Computed values

sX-LDA gives RbKLiP in P63mc a calculated electronic band gap of 0.33 eV.
HSE06 gives La2AsPO8 in I-4 (+2% [100] uniaxial strain) a calculated electronic band gap of 6.41 eV.
HSE06 predicts that Rb4HfS4 in I-42m has a calculated electronic band gap of 3.31 eV.
r²SCAN gives Rb2K2CdBi2 in R-3m (-1% isotropic strain within the (10-10) plane) a calculated electronic band gap of 0.68 eV.
LDA (VWN) predicts that Mg2InN in R-3m has a calculated electronic band gap of 0.00 eV.
HSEsol predicts that MgCd3Se3Te in Amm2 has a calculated electronic band gap of 1.44 eV.
HSE06 gives CuRh2Se4 in Fd-3m a calculated electronic band gap of 0.00 eV. In experiments on it, the band gap is 0 eV (a metal, no gap).
HSE06 gives Tl2ZnS2 in Ibam a calculated electronic band gap of 1.75 eV.
TM predicts that Ru3PtAl4 in R-3m has a calculated electronic band gap of 0.00 eV.
HSE06 gives alpha-Bi2O3 in P21/c a calculated electronic band gap of 3.31 eV. When it is measured, the band gap is 2.85 eV (α, monoclinic).
HSE06 gives LiS8 in Cm (under 4.5 GPa pressure) a calculated electronic band gap of 0.00 eV.
HISS gives WCo4Al5 in P4/mmm a calculated electronic band gap of 0.00 eV.
r²SCAN predicts that Ba5AuZn4 in P4/mmm (+0.75% [100] uniaxial strain) has a calculated electronic band gap of 0.00 eV.
r²SCAN predicts that WNi2Si2 in I4/mmm has a calculated electronic band gap of 0.00 eV.
PBEsol gives GaCoF6 in R-3 (+1.5% uniaxial strain along [0001], other dimensions held) a calculated electronic band gap of 0.00 eV.
r²SCANh gives ordered In0.75Ga0.25Sb in P-4m2 a calculated electronic band gap of 0.35 eV.
HSE06 predicts that Ru2Ni3Al3Si2 in Amm2 has a calculated electronic band gap of 0.00 eV.
HSE06 gives orthorhombic strontium molybdenum trioxide (+0.8% isotropic strain within the (001) plane) a calculated electronic band gap of 0.00 eV.
HSEsol gives Hf5Pb in Cmmm a calculated electronic band gap of 0.00 eV.
PBEsol gives magnesium methanide in Fm-3m (-2% [111] uniaxial strain) a calculated electronic band gap of 0.61 eV.
rSCAN gives Ca2MgRhO6 in R-3 (remark: not the ground state; doubtful: the gap is so narrow that the bands may be crossed or inverted) a calculated electronic band gap of 0.08 eV.
HSE06 gives FePd3Au in Cmcm a calculated electronic band gap of 0.00 eV.
HSE06 predicts that HgZnTe2 in P3m1 has a calculated electronic band gap of 0.71 eV.
LDA gives CS14 in R-3m (under 1 GPa pressure) a calculated electronic band gap of 1.72 eV.
GW (G0W0@HSE06) gives silver sesquioxide in Fdd2 (+2% biaxial strain parallel to (100), zero out-of-plane strain) a calculated electronic band gap of 1.82 eV.
TPSSh gives PbTiGeO5 in C2/c a calculated electronic band gap of 2.79 eV.
HSE06 gives Zr3Ge2SiN8 in R3m (remark: doubtful) a calculated electronic band gap of 0.57 eV.
PBEsol predicts that In4SeS in Amm2 (+1.5% biaxial strain in the (001) plane, other dimensions held) has a calculated electronic band gap of 0.00 eV.
HSEsol gives MoB in I41/amd (+1% uniaxial strain along [001]) a calculated electronic band gap of 0.00 eV. As measured, unstrained MoB (α, I41/amd) has a band gap of 0 eV (metallic, no gap).
HSE06 predicts that ZrNbCN in Pmma (-0.5% biaxial strain in the (001) plane) has a calculated electronic band gap of 0.00 eV.
LDA gives molybdenum oxide tetrachloride in I4 a calculated electronic band gap of 1.23 eV.
PBEsol0 gives Sc5YN6 in P4/mmm a calculated electronic band gap of 1.54 eV.